## CaLaCo4 (F-43m), neutral Co-on-Ca antisite, 24-atom cell
r2SCAN meta-GGA results
N(E) within ~0.4 eV of EF: 0.809 states/eV per atom
degree of spin polarisation around EF: -60.93 %
cell spin magnetic moment: 22.3 Bohr magnetons
largest single-site spin moment (m_max): 1.767 Bohr magnetons

## tetragonal Ge3 Ta4 V1 (100) surface (I4/mcm), slab thickness = 10.0 Å
r2SCAN meta-GGA results
work function Φ: 4.46 eV

## trigonal MnSb₂O₆ (manganese antimonate) (P3̄1m)
SevenNet-l3i5 (machine-learned potential) results
average volume per atom: 12.7 Å³/atom
experiment: volume = 12.16 Å³/atom (298 K, diffraction)

## monoclinic Fe2 Nb2 O7 (010) surface (C2/m), slab thickness = 4.0 Å
HSE06 hybrid DFT results
largest single-site spin moment (m_max): 3.581 Bohr magnetons

## monoclinic Cu1 Hf3 Zn8 (Cm), neutral zinc vacancy defect (site 4 of 4), 36-atom host supercell
BEEF-vdW results
N(E) within ~0.4 eV of EF: 0.610 states/eV per atom

## orthorhombic Cu3 In1 O2 (Ibam), neutral copper-on-indium antisite defect, 36-atom host supercell
r2SCAN meta-GGA results
maximum atomic displacement in the host lattice: 0.486 Å

## Ga3Al3N4P2 (P-4m2), C substituting for P, 1 in 8
r2SCAN meta-GGA results
remark: doubtful
cell spin magnetic moment: 0.329 Bohr magnetons
largest single-site spin moment (m_max): 0.065 Bohr magnetons

## tetragonal Al5 P2 Sb3 (I4̄m2), substitutional oxygen impurity at the phosphorus site, 1 out of 10
HSE06 hybrid DFT results
remark: doubtful: the result may have an error that comes from the set-up or the analysis
largest single-site spin moment (m_max): 0.109 Bohr magnetons